Simulation summary

Calculations on PbAlO(BO3) (space group Pnma) with HSE06+D3 yield a unit cell dimension a of 6.918 angstrom, a lattice constant b of 5.703 angstrom and a c-axis lattice parameter of 7.991 angstrom. In the lab, it shows a = 6.921, b = 5.713, c = 8.021 Å (diffraction, on the paper's own axes).
Calculations on L12 Mn3Ir (space group Pm-3m, cubic) with vdW-DF2 yield a unit cell dimension a of 3.777 angstrom. When Mn3Ir (Pm-3m) is measured, a = 3.82 Å (cubic, paramagnetic state).
With r2SCAN0, we obtain for L12 ScPt3 (space group Pm-3m, cubic) a unit cell dimension a of 3.956 angstrom. In the lab, it shows a = 3.954 Å (diffraction).
Calculations on BiNbO4 (bismuth niobate) (space group Pnna, orthorhombic) with r2SCANh yield a unit cell dimension a of 5.693 angstrom, a lattice constant b of 11.715 angstrom and a c-axis lattice parameter of 5.001 angstrom. Experiment gives BiNbO4 (Pnna) a = 5.683, b = 11.717, c = 4.985 Å (diffraction, on the paper's own axes).
With PBE, we obtain for Tl6SeI4 (thallium selenoiodide) (space group P4/mnc, tetragonal) a unit cell dimension a of 9.565 angstrom and a c-axis lattice parameter of 9.982 angstrom. Experimentally, it has a = 9.18, c = 9.68 Å.
Calculations on Nb4AlC3 (space group P63/mmc) with r²SCAN yield a unit cell dimension a of 3.141 angstrom and a c-axis lattice parameter of 24.300 angstrom. In the lab, Nb4AlC3 (P63/mmc) shows a = 3.12, c = 24.12 Å (MAX phase).
Calculations on SrMg3SiN4 (space group I41/a, tetragonal) with HSE06+D3 yield a unit cell dimension a of 11.351 angstrom and a c-axis lattice parameter of 13.384 angstrom. Measurements on it find a = 11.495, c = 13.512 Å (293 K, diffraction).
With AM05, we obtain for MnPt (platinum manganese) (space group P4/mmm, tetragonal) a unit cell dimension a of 2.747 angstrom and a c-axis lattice parameter of 3.679 angstrom. Experiment gives it a = 2.83, c = 3.665 Å (L1_0, primitive tetragonal cell).
With HSE06, we obtain for FeB-type hafnium monosilicide a unit cell dimension a of 6.883 angstrom, a lattice constant b of 3.776 angstrom and a c-axis lattice parameter of 5.229 angstrom. Measurements on it find a = 6.889, b = 3.772, c = 5.223 Å (diffraction, on the paper's own axes).
With BEEF-vdW, we obtain for BaMnO3 (space group P63mc) a unit cell dimension a of 5.785 angstrom and a c-axis lattice parameter of 4.856 angstrom. When it is measured, a = 5.7, c = 4.816 Å (powder X-ray diffraction).
Calculations on B1 rubidium chloride with optB86b-vdW yield a unit cell dimension a of 6.557 angstrom. In experiments on it, a = 6.548 Å (rock salt, 293 K).
Calculations on geikielite (MgTiO3) (space group R-3) with RPBE yield a unit cell dimension a of 5.139 angstrom and a c-axis lattice parameter of 14.202 angstrom. Experimentally, it has a = 5.055, c = 13.899 Å (ilmenite).